Computed values

- TaNbSe5 [I4mm]: SevenNet-l3i5 (machine-learned potential) lowest optical-branch frequency at the BZ center (negative for an imaginary mode) -57.29 cm^-1
- natrite (Na2CO3), biaxial ε_∥ = +1.2%, (100) plane: HSE06@PBE calculated bandgap 5.59 eV
- Sr2HfSnO6 [I4/m, No. 87], +1% axial strain in the [110] direction: PBE calculated smallest direct gap 4.536 eV
- BaTaO3 [Pm-3m, No. 221]: PBEsol B_0 196 GPa
- ordered InGa0.5Al0.5O3 [P-6m2, No. 187], at 4 GPa: SevenNet-l3i5 (machine-learned potential) (remark: without LO-TO splitting) highest phonon wavenumber at q = 0 (without LO–TO splitting) 696 cm^-1
- D022 TaAl3 [I4/mmm]: PBE density of states N(E) averaged over approximately E_F ± 0.2 eV 0.164 states/eV per atom, average v_F 3.460 10⁵ m/s, Hill-averaged shear modulus G_H 103.6 GPa, Hill-averaged Young's modulus 246.6 GPa, elastic modulus C11 248.8 GPa, elastic modulus C12 96.67 GPa
- VW3 [Cmmm, No. 65], biaxial ε_∥ = +0.5%, (001) plane: PBEsol longest center-to-vertex distance in the W coordination polyhedron 3.153 Å, (001) out-of-plane strain -0.473 %
- rock-salt CsF [Fm-3m], at 4 GPa: SevenNet-0 (machine-learned potential) V/N 24.7 Å³/atom [lab value: CsF (Fm-3m) at ambient pressure: volume = 27.11 Å³/atom (diffraction)]
- TiO2(B) [C2/m, No. 12], -0.75% axial strain in the [010] direction: Buckingham (force field) V/N 11.9 Å³/atom [lab value: unstrained TiO2 (P42/mnm): volume = 10.41 Å³/atom (diffraction)]
- Na4PNF2 [P3m1, No. 156], at 6 GPa: LDA V/N 13.2 Å³/atom
- NaBi [P4/mmm, No. 123], at 0.5 GPa: r2SCAN lowest optical-branch frequency at the BZ center (negative for an imaginary mode) 110.5 cm^-1
- PdPtSe2 [P-3m1, No. 164]: PBE V/N 19.2 Å³/atom
- LaAlO3 [Imma], at 1.5 GPa: PBE electron effective mass 0.64 mₑ
- WTe2, sheet, biaxial strain ε_∥ = +1.6%: PBEsol mean nearest-neighbor separation 2.740 Å, z_max − z_min of the atomic positions 4.127 Å, shortest W–X distance (X in the first shell) 2.699 Å, longest center-to-vertex distance in the W coordination polyhedron 2.862 Å
- Hf3As4 [I-43d, No. 220]: r2SCAN V/N 19.0 Å³/atom
- ordered Ge0.25Si0.75O2 [C2, No. 5]: PET-OMat-S+D3(BJ) (machine-learned potential) V/N 14.0 Å³/atom
- SrAg4PbO4 [C2, No. 5]: r2SCAN harmonic average of the effective mass of holes over crystal directions 1.387 mₑ
- hexagonal BN: rev-vdW-DF2 formation energy from the elements -1.35 eV atom⁻¹ [lab value: formation enthalpy = -60.2 kcal/mol, or -1.31 eV/atom (hexagonal, 298 K, fluorine combustion calorimetry)]
- La2Y3LuO9 [Cm, No. 8], biaxial ε_∥ = -3%, (100) plane: PBE V/N 14.4 Å³/atom
- wurtzite SiC, biaxial ε_∥ = +0.75%, (0001) plane: rSCAN (remark: without LO-TO splitting) highest phonon wavenumber at q = 0 (without LO–TO splitting) 842 cm^-1 [lab value: unstrained SiC (3C (zinc blende), F-43m): highest zone-centre phonon = 797.5 cm⁻¹ (292 K, FTIR reflectance)]
- NaSnSb [P63mc, No. 186]: r2SCAN B_0 26 GPa
- LaVO3 [Pm-3m, No. 221]: PBE density of states N(E) averaged over approximately E_F ± 0.2 eV 0.555 states/eV per atom
- SnC7 [R3, No. 146]: GFN1-xTB (tight binding) calculated bandgap 1.31 eV
- Si5C3Ge2 [R3m, No. 160], biaxial ε_∥ = +1%, (0001) plane: PBE (0001) out-of-plane strain -0.460 %
- TiSi2O6 [C222, No. 21], C222 ordering, 33% unlike pairs: HSE06 (remark: doubtful: it includes the strain energy of another functional's geometry) E_rel (reference: C222 ordering, 67% unlike pairs) 14.59 meV per atom
- Li7NbO6 [R3, No. 146]: r2SCAN harmonic average of the effective mass of holes over crystal directions 1.249 mₑ
- SrCuSb [P63/mmc, No. 194], -1% axial strain in the [0001] direction: PBE V/N 26.4 Å³/atom
- Ru5NiGe3Si3 [Imm2, No. 44]: SevenNet-l3i5 (machine-learned potential) B_0 242 GPa
- GaBPSb [P3m1, No. 156], biaxial ε_∥ = -1.6%, (10-10) plane: LDA lowest optical-branch frequency at the BZ center (negative for an imaginary mode) 69.16 cm^-1
- ordered Mg0.25Cd0.75Se0.5Te0.5 [P3m1, No. 156]: HSE06 calculated smallest direct gap 1.250 eV
- Au3AgSn4 [Pmma, No. 51]: PBEsol formation energy from the elements -0.16 eV atom⁻¹
- SnZnO2 [P4mm]: mBJ harmonic average of the effective mass of holes over crystal directions 1.401 mₑ